Q: What does PBE give for tetragonal ordered Sc0.8In0.2N [No. 139]?
A: The a is 3.218 angstrom, the c lattice constant is 22.90 angstrom, the D_calc is 5.106 g/cm^3 and the avg. NN distance rNN is 2.243 angstrom.

Q: What does LDA give for trigonal Sn3SSeTe [No. 156]?
A: The D_calc is 6.326 g/cm^3, the avg. NN distance rNN is 2.928 angstrom, the a is 4.198 angstrom, the c lattice constant is 10.23 angstrom and the avg. NN distance at the Sn site (6 neighbors) is 2.966 angstrom.

Task: estimate the PBE result for magnesium monoxide (under 20 GPa pressure).
Answer: total (electronic + ionic) dielectric constant 8.2
Measurements on MgO (Fm-3m) at ambient pressure find a static permittivity of 9.83 (low frequency).

Q: What does PBE give for InGa2BSb4 [P3m1]?
A: The average volume per atom is 28.9 Å³/atom.

Q: What does PBE give for GaTaO4 [Cmc21] (+2% biaxial strain in the (010) plane)?
A: The elastic strain energy is 5.035 meV per atom and the average in-plane stress (tensile positive) is 3.213 GPa.

Q: What does PBE give for SnSiC2 [P-4m2] (+1.6% biaxial strain in the (001) plane)?
A: The out-of-plane strain ε⊥ for the (001) orientation is -1.293 %.

Task: estimate the PBEsol result for monoclinic ordered Hf0.5Zr0.5MoC2 [No. 12] (-0.8% biaxial strain parallel to (001)).
Answer: calculated bandgap energy 0.00 eV

Q: What does HSE06@PBE give for hexagonal Be3Na2S4 [No. 187] (biaxially strained by +2.4% in the (0001) plane, cell otherwise fixed)?
A: The calculated bandgap energy is 3.57 eV.

Task: estimate the r2SCAN result for trigonal VTaC [No. 156].
Answer: average volume per atom 12.4 Å³/atom

Task: estimate the PBEsol result for Pb7Si [P3m1].
Answer: average volume per atom 38.0 Å³/atom

Q: What does PBE give for cubic potassium metaniobate (+2% biaxial strain parallel to (001))?
A: The average volume per atom is 13.5 Å³/atom.
Experimentally, unstrained KNbO3 (P4mm) has a volume of 12.98 Å³/atom (diffraction).

Q: What does LDA give for tetragonal ScGeSe2I [No. 119]?
A: The average volume per atom is 29.0 Å³/atom.

Task: estimate the MEAM (force field) result for MnCoNi2 [Pmmm] (-2.4% biaxial strain in the (001) plane) (remark: not the ground state).
Answer: average volume per atom 11.0 Å³/atom

Task: estimate the PBEsol result for rhombohedral AgAu [No. 166] (remark: doubtful: it includes the strain energy of another functional's geometry).
Answer: formation energy -0.02 eV/atom
In experiments on Ag0.5Au0.5 (alloy, Fm-3m), the formation enthalpy is -0.95 kcal/mol (solid solution).

Task: estimate the r2SCAN result for Pb8S7Se [P2/m] (+1.5% biaxial strain in the (001) plane, other dimensions held).
Answer: avg. NN distance rNN 3.020 angstrom, minimum distance from S to its nearest neighbors 3.007 angstrom and largest S–ligand distance in the first coordination shell 3.040 angstrom

Q: What does rVV10 give for trigonal GeBiGa3Te7 [No. 156] (remark: without LO-TO splitting)?
A: The maximum zone-center phonon frequency (no LO-TO splitting) is 161 cm-1.

Task: estimate the PBEsol result for trigonal MnCdS2 [No. 164] (remark: not the ground state).
Answer: highest spin magnetic moment among all atomic sites 4.138 μB

Q: What does r2SCAN give for orthorhombic Sn2CSi5 [No. 35]?
A: The largest Sn–ligand distance in the first coordination shell is 2.545 angstrom.

Task: estimate the PET-OMat-S (machine-learned potential) result for orthorhombic Zn2NiMnTe4 [No. 25] (biaxially strained by +2% in the (001) plane, cell otherwise fixed).
Answer: elastic strain energy 6.330 meV per atom and average in-plane stress (tensile positive) 1.724 GPa

Task: estimate the r2SCAN result for orthorhombic AlGa2N3 [No. 44] (under uniaxial strain of -1% in the [010] direction).
Answer: conduction-band effective mass 0.23 m_e

Task: estimate the PBEsol result for hexagonal ReSSe [No. 187] (remark: doubtful: it includes the strain energy of another functional's geometry).
Answer: formation energy -0.23 eV/atom

Task: estimate the PBE result for orthorhombic PdCo4 [No. 63] (under uniaxial strain of +3% in the [100] direction).
Answer: magnetic moment per atom 1.47 Bohr magnetons per atom

Task: estimate the PBEsol+U result for zinc monoselenide.
Answer: calculated minimum vertical band gap 1.502 eV
In experiments on it, the band gap is 2.82 eV.

Task: estimate the HSE06 result for trigonal Ga2BAs3 [No. 156].
Answer: calculated minimum vertical band gap 0.835 eV

Task: estimate the PBE result for tetragonal anhydrous zinc sulfate [No. 82].
Answer: calculated bandgap energy 4.73 eV

Task: estimate the PBE+D3(BJ) result for trigonal Zr3STe5 [No. 156] (biaxially strained by -3% in the (0001) plane, cell otherwise fixed).
Answer: DOS near EF (about ±0.2 eV) 0.372 states/eV per atom, elastic strain energy 15.74 meV per atom and average in-plane stress (tensile positive) -3.358 GPa

Q: What does PET-OMat-S (machine-learned potential) give for tetragonal HfMgAs2 [No. 122]?
A: The compression modulus is 54 GPa.

Task: estimate the r2SCAN result for orthorhombic Zr3GeO8 [No. 47].
Answer: formation energy -3.18 eV/atom

Q: What does SevenNet-0 (machine-learned potential) give for monoclinic Ta2YLaO8 [No. 5] (+0.75% biaxial strain parallel to (001))?
A: The elastic strain energy is 0.837 meV per atom and the average in-plane stress (tensile positive) is 1.283 GPa.

Task: estimate the GFN1-xTB (tight binding) result for tetragonal ordered GaP0.5As0.5 [No. 115].
Answer: compression modulus 63 GPa

Task: estimate the MACE-MPA-0 (machine-learned potential) result for ScTaO4 [Cmmm].
Answer: compression modulus 187 GPa

Task: estimate the optB88-vdW result for cubic AlCuHf [No. 216].
Answer: calculated bandgap energy 0.00 eV